Calculated properties

Calculations on a tetragonal SnPd4(231) slab (I4/m) with DFT-r2SCAN yield an E_surf of 1.4 J m-2.

With DFT-HSE06, we obtain for monoclinic IrScY2S6 (P2_1/c) a computed min. direct gap of 1.97 eV.

With the study of a defect (r2SCAN+rVV10, against HSE06's band edges), we obtain for a substitutional Si impurity at the P site (Si_P) in trigonal Al6AsP5 (P31m) a defect formation energy at mid-gap under the most favorable growth conditions of 1.02 eV.

With DFT-HSE06, we obtain for orthorhombic TeO3 (tellurium trioxide) (Pnma) a computed energy band gap of 2.9 eV. Experimentally, TeO3 (VF3-type rhombohedral (phase I, beta-TeO3), R-3c) has a band gap of 3.25 eV (powder).

Calculations on trigonal RbClO4 (rubidium perchlorate) (P-3m1) with r2SCAN+rVV10 yield a ρ_calc of 2.57 g/cm³, a formation energy with respect to competing phases of 89 meV/atom and an energy of cohesion of 2.94 eV per atom. In experiments on RbClO4 (Pnma), the density is 3.01 g/cm³.

Calculations on a triclinic Ir5Si4(1-11) slab (P-1) with DFT-r2SCAN yield an electron work function of 4.8 eV.

Calculations on orthorhombic Lu2SeS2 (Immm) with r2SCAN+rVV10 yield a V/N of 25 Å^3/atom.

Calculations on a neutral missing Cd atom (V_Cd) in orthorhombic InCdAsTe (Pmn2_1) (in the cadmium-rich limit) with r2SCAN+rVV10 yield a ΔEf of 2.4 eV.